Calculated properties

zinc-blende AlSb / DFT-LDA / volume: 28.4 Å³/atom; vs experimental value: volume 28.86 Å³/atom (diffraction)
tetragonal AlBN2 [No. 115], biaxially strained by +1.5% in the (001) plane / DFT (PBEsol) / volume: 8.2 Å³/atom